When Cs2PbSnIBr5 (Pmmm) is calculated with PBEsol, the cell volume per atom is 40.8 Å³/atom.

We ran PBE+D3(BJ) on α-tin monoxide (-2.4% biaxial strain in the (001) plane) and found that its cell volume per atom is 16.9 Å³/atom. Measurements on unstrained SnO (P4/nmm) find a volume of 18.13 Å³/atom (296 K, diffraction).

We ran PET-OMat-S (machine-learned potential) on TaNiAl2 intermetallic (#139) and found that its cell volume per atom is 14.9 Å³/atom.

When W7Ta intermetallic (#115) is calculated with GFN1-xTB (tight binding), the cell volume per atom is 17.3 Å³/atom.

We ran LAK on titanium (Ti) (#229) and found that its cell volume per atom is 18.8 Å³/atom. When Ti (Im-3m) is measured, the volume is 17.68 Å³/atom (298 K, diffraction).

When Ba2YPaO6 (barium yttrium protactinium oxide) (#225) (at 2.5 GPa) is calculated with PET-MAD-S 1.6 (machine-learned potential), the cell volume per atom is 16.7 Å³/atom.

When CsKHfF6 (P3m1) is calculated with PET-MAD-S 1.6 (machine-learned potential), the cell volume per atom is 17.7 Å³/atom.

When GeSiCSn (#25) is calculated with PBE, the cell volume per atom is 18.7 Å³/atom.

We ran MACE-MPA-0 (machine-learned potential) on BiSbO2S2 (#65) and found that its cell volume per atom is 19.7 Å³/atom.

When bismuth monoselenide (BiSe) (#14) is calculated with r2SCAN+D4 (remark: doubtful: it relaxed to a cell whose proportions differ from the given one's by over 8%), the cell volume per atom is 32.2 Å³/atom. Experiment gives BiSe (Fm-3m) a volume of 26.87 Å³/atom (diffraction).

We ran AM05 on YScTa2O8 (yttrium scandium tantalum oxide) (#3) (+0.8% biaxial strain in the (001) plane) and found that its cell volume per atom is 12.1 Å³/atom.

We ran PET-OMAD-S+D3(BJ) (machine-learned potential) on InGaS2 (indium gallium sulfide) (#187) and found that its cell volume per atom is 22.4 Å³/atom.

We ran rev-vdW-DF2 on GeGa4Te7 (P-3m1) and found that its cell volume per atom is 26.6 Å³/atom.

When K2ClBr (#166) is calculated with AM05, the cell volume per atom is 34.4 Å³/atom.

When YSc2InN4 (yttrium scandium indium nitride) (#119) is calculated with r2SCAN, the cell volume per atom is 12.6 Å³/atom.

We ran LDA on Mg2Zn4SSe5 (#156) and found that its cell volume per atom is 22.9 Å³/atom.